DFT results

Q: What does DFT-PBEsol give for orthorhombic zirconium disulfide [Pca2_1]?
A: The calculated band gap is 0.83 eV.
Experimentally, ZrS2 (P-3m1) has a band gap of 1.68 eV (n-type).

Q: What does DD-r2SCANH give for Se3Te2 [Cc]?
A: The calculated band gap is 1.33 eV.
Experiment gives Te0.4Se0.6 (alloy, P3121) a band gap of 1.25 eV (film, transmittance and reflectance).

Task: estimate the DFT-HSE06 result for tetragonal ordered HfSn0.5Ge0.5O4 [I-4m2] (+1.5% shear strain between [110] and [001]).
Answer: calculated band gap 4.99 eV

Q: What does HSE06+D3(BJ) give for monoclinic Pd2GeS6 [C2/m]?
A: The calculated band gap is 1.05 eV.

Task: estimate the r2SCAN+D3(BJ)+SOC result for tetragonal sulfur [P4_2/mnm] (at 4 GPa).
Answer: calculated band gap 0.00 eV
Experiment gives S (Fddd) at ambient pressure a band gap of 2.65 eV (direct).

Task: estimate the MN12-SX result for triclinic C4N5S3 [P-1].
Answer: calculated band gap 0.00 eV

Task: estimate the DFT-r2SCAN result for TiNbCu4Al2 [P4/mmm] (+2% biaxial strain in the (001) plane).
Answer: calculated band gap 0.00 eV

Q: What does DFT-HSE06 give for monoclinic SrPb2SnTe3S [Pm] (-1% uniaxial strain along [100])?
A: The calculated band gap is 1.07 eV.